Computed values

Calculations on Al1 Li1 P4 Sn2 [No. 82] with DFT (PBE) yield an E<sub>f</sub> of -0.30 eV atom⁻¹.
With PET-OMat-S (machine-learned potential), we obtain for Co2 Fe1 [No. 164] a volume of 11.2 A^3/atom.
Calculations on Ge4S2SeTe [C2/m] with MACE-MPA-0 (machine-learned potential) yield a lowest q = 0 optical phonon frequency ν<sub>opt</sub> (minus sign if imaginary) of -75.91 cm-1.
With PET-OMAD-S (machine-learned potential), we obtain for CrB<sub>4</sub> (chromium tetraboride) [No. 71] (+2% equibiaxial strain in (010)) an elastic strain energy of 13.05 meV per atom and a mean in-plane stress (negative in compression) of 14.04 GPa.
Calculations on PtPdNi2Si4 [Pm] with DFT (PBE) yield a smallest first-neighbour distance of platinum of 2.410 Å and a distance from Pt to its farthest first-shell neighbor of 2.822 Å.
Calculations on Al2 As1 Sb1 [No. 160] (+1.6% biaxial strain in (0001), no Poisson relaxation) with DFT (PBE) yield an elastic strain energy of 5.573 meV per atom and a mean in-plane stress (negative in compression) of 2.047 GPa.
Calculations on La3Re2O10 [C2/m] (-2.25% biaxial strain in the (001) plane) with DFT (PBE) yield a distance from O to its farthest first-shell neighbor of 2.049 Å and a strain component in the direction normal to (001) of 3.062 %.
Calculations on Co2 Ge1 Si1 [No. 26] (uniaxial strain ∥ [100]: +1.6%) with DFT (PBE) yield a density of states within about 0.2 eV of the Fermi energy of 0.712 states/eV per atom, an elastic strain energy of 0.840 meV per atom and a tension-positive uniaxial stress of 1.424 GPa.
With MACE-MPA-0 (machine-learned potential), we obtain for In1 Sb1 Te4 [No. 65] a lowest q = 0 optical phonon frequency ν<sub>opt</sub> (minus sign if imaginary) of -48.71 cm-1.
Calculations on HfZrGe2O8 [Pmm2] with PBE+D3(BJ) yield a calculated lowest direct bandgap of 1.082 eV.
Calculations on C3 Nb1 Ta2 [No. 187] with DFT (PBEsol) yield a volume of 12.9 A^3/atom.
Calculations on wurtzite cadmium telluride (-0.5% equibiaxial strain in (0001)) with DFT-LDA yield a calculated lowest direct bandgap of 0.528 eV. Experimentally, CdTe (P63mc) has a band gap of 1.47 eV (film, UV-Vis absorption).
With PET-MAD-S 1.6 (machine-learned potential), we obtain for Li2MgHg [Fm-3m] a lowest q = 0 optical phonon frequency ν<sub>opt</sub> (minus sign if imaginary) of 118.0 cm-1.
With MACE-MPA-0+D3(BJ) (machine-learned potential), we obtain for Ge1 O8 Si1 Zn4 [No. 82] (remark: without LO-TO splitting) a top zone-centre optical mode of 856 cm-1.
Calculations on Cd1 Te2 Zn1 [No. 115] (+3.6% equibiaxial strain in (001)) with GW (G0W0 from PBE) yield a calculated band-gap energy of 1.69 eV.
With TPSS, we obtain for Ag1 Cu4 Pt1 [No. 6] a density of states within about 0.2 eV of the Fermi energy of 0.291 states/eV per atom.
With DFT (PBEsol), we obtain for cubic strontium titanate [No. 221] (remark: doubtful) a lowest q = 0 optical phonon frequency ν<sub>opt</sub> (minus sign if imaginary) of -69.81 cm-1.
With DFT (PBEsol), we obtain for RhCo2 [P-3m1] a volume of 11.7 A^3/atom.
With r2SCAN meta-GGA, we obtain for Cd2 Pb2 Se5 Sn1 [No. 160] a direction-averaged hole mass m<sub>h</sub> (harmonic mean) of 0.286 m₀.
Calculations on S4 V1 W1 [No. 187] with LDA (VWN) yield a density of states within about 0.2 eV of the Fermi energy of 0.504 states/eV per atom and a max. atomic spin moment m<sub>s</sub> of 0.000 μ_B.
Calculations on BaSrTi<sub>2</sub>O<sub>6</sub> (BST50) [No. 44] with DFT (PBE) yield a calculated lowest direct bandgap of 1.941 eV. Experiment gives BaSrTi2O6 (alloy, Pm-3m) a smallest direct gap of 3.96 eV (film, optical transmittance).
With DFT (PBEsol), we obtain for N2 Nb1 Ti1 [No. 10] a density of states within about 0.4 eV of the Fermi energy of 0.411 states/eV per atom.
Calculations on Al1 Cu2 Ga1 O4 [No. 164] with DFT (PBEsol) yield a volume of 10.6 A^3/atom.
With rigid-ion Morse (force field), we obtain for Mg2 O6 Si1 Ti1 [No. 146] a compression modulus of 177 GPa.
With Stillinger-Weber (force field), we obtain for Hg1 S2 Zn1 [No. 156] (uniaxial strain ∥ [11-20]: +1.5%) a lowest q = 0 optical phonon frequency ν<sub>opt</sub> (minus sign if imaginary) of 75.06 cm-1.
Calculations on Sn3GeSi3 [Cm] with LDA+SOC (remark: doubtful: it includes the strain energy of another functional's geometry) yield an E<sub>f</sub> of 0.11 eV atom⁻¹.
With r2SCAN meta-GGA, we obtain for Li1 Pt2 Sn1 [No. 194] (remark: doubtful) a density of states within about 0.2 eV of the Fermi energy of 0.359 states/eV per atom.
With rev-vdW-DF2, we obtain for Ga1 Ge2 In1 Te5 [No. 156] (+0.75% equibiaxial strain in (0001)) a strain component in the direction normal to (0001) of -0.880 %.
Calculations on Al1 B5 N4 P2 [No. 8] with rev-vdW-DF2 yield an average electron effective mass of 0.99 m₀.
Calculations on O6 Ru1 Sr2 Zr1 [No. 87] (uniaxial strain ∥ [100]: +1.2%) with rev-vdW-DF2 yield a density of states within about 0.2 eV of the Fermi energy of 0.270 states/eV per atom, a spin polarization near E<sub>F</sub> of -92.54 % and a max. atomic spin moment m<sub>s</sub> of 1.408 μ_B.
With DFT-LDA, we obtain for Ge2As2STe4 [R3m] (+2% biaxial strain in the (0001) plane, other dimensions held) an elastic strain energy of 7.915 meV per atom and a mean in-plane stress (negative in compression) of 2.396 GPa.
With DFT (PBEsol), we obtain for Bi1 O2 Rb1 [No. 166] a direction-averaged hole mass m<sub>h</sub> (harmonic mean) of 1.888 m₀.